First-principles data

Within DFT-PBEsol, trigonal Ga4 N1 P3 (P3m1) (P = 6 GPa) is found to have an atomic volume of 17 Å³ per atom.
triclinic Ge4 P4 Ru1 (P1) (under uniaxial strain of -0.75% in the [100] direction) was studied in MACE-MPA-0+D3(BJ) (machine-learned potential), where its atomic volume equals 18 Å³ per atom.
Within DFT-PBEsol, tetragonal C1 Hf2 Mn2 Si2 (I4/mmm) is found to have an atomic volume of 13 Å³ per atom.
Within DFT-PBEsol, Au4Cu (I4/mmm) is found to have an atomic volume of 16 Å³ per atom.
Within DFT-PBEsol, Sc2TaNbO8 (Pnc2) (at 4 GPa) is found to have an atomic volume of 11 Å³ per atom.
Within rev-vdW-DF2, Al3B3N5Sb (Cm) is found to have an atomic volume of 15 Å³ per atom.
Within DFT-r2SCAN, hexagonal Ga2 Mo1 (P6222) is found to have an atomic volume of 18 Å³ per atom.
trigonal Bi1 Br1 Po1 (P3m1) (under uniaxial strain of +1% in the [11-20] direction) was studied in rev-vdW-DF2, where its atomic volume equals 36 Å³ per atom.
Within rVV10, rhombohedral In2 O4 Sr3 Te2 (R-3m) is found to have an atomic volume of 21 Å³ per atom.
Within DFT-PBEsol, monoclinic Al6 Nb1 (C2/m) (under uniaxial strain of +1.6% in the [001] direction) is found to have an atomic volume of 17 Å³ per atom.
Within DFT-PBEsol, rhombohedral Br6 Pd1 Sr1 (R-3) is found to have an atomic volume of 29 Å³ per atom.
orthorhombic Al1 Ba3 Ge1 Sn2 (Imm2) was studied in r2SCAN+D3(BJ), where its atomic volume equals 34 Å³ per atom.
Within PET-OMat-S (machine-learned potential), trigonal Al3 O2 S1 Y9 (P-3m1) is found to have an atomic volume of 23 Å³ per atom.
monoclinic Co1 Ni2 Pd1 Si4 (Pm) ((001) biaxial strain, ε = -1.5%) was studied in DFT-r2SCAN, where its atomic volume equals 12 Å³ per atom.
Within r2SCAN+SOC, tetragonal Au1 Li1 Pd6 (P4/mmm) is found to have an atomic volume of 15 Å³ per atom.
Within DFT-r2SCAN, triclinic Ag2 C3 S3 (P-1) is found to have an atomic volume of 17 Å³ per atom.
Within rev-vdW-DF2, rhombohedral S1 Se1 Ta1 (R-3m) is found to have an atomic volume of 21 Å³ per atom.
monoclinic tungsten trioxide (P21/c) was studied in DFT-HSE06, where its atomic volume equals 14 Å³ per atom. In experiments on it, the volume is 13.22 Å³/atom (diffraction).
Within DFT-HSE06, monoclinic Cs2 Hg2 Te3 (C2/m) is found to have an atomic volume of 43 Å³ per atom.
trigonal Hg1 Se3 Sn1 Zn1 (P3m1) was studied in rMS-RPBEl, where its atomic volume equals 23 Å³ per atom.
tetragonal Cu1 Pt1 W1 (I4mm) was studied in PET-OMat-S (machine-learned potential), where its atomic volume equals 14 Å³ per atom.
tetragonal Cu5 Ir3 Ti8 (P4mm) was studied in DFT-r2SCAN, where its atomic volume equals 15 Å³ per atom.
Within DFT-r2SCAN, rhombohedral Co2 Ni1 Pt2 (R3m) is found to have an atomic volume of 13 Å³ per atom.
Within DFT-PBEsol, tetragonal Br5 In2 K3 (I4/mmm) is found to have an atomic volume of 35 Å³ per atom.